Simulation summary

Task: estimate the HSE06 result for Co₈Fe in #139 (+2% uniaxial strain along [110]).
Answer: N(E) within ~0.2 eV of EF 0.270 states/eV per atom, electron spin polarization in an energy window around EF -28.54 % and maximum spin magnetic moment on a single atom 3.278 μ_B

Q: What does r2SCAN+rVV10 give for Pt₃V in #194?
A: The formation energy from the elements is -0.50 eV per atom.
Experimentally, Pt3V (I4/mmm) has a formation enthalpy of -110 kJ/mol (direct synthesis calorimetry at 1473 K).

Task: estimate the WC result for In₄Ga₃P₅Bi₂ in #160.
Answer: N(E) within ~0.4 eV of EF 0.382 states/eV per atom

Task: estimate the PET-OMAD-S (machine-learned potential) result for CuRuTaMg in #93.
Answer: formation energy from the elements -0.11 eV per atom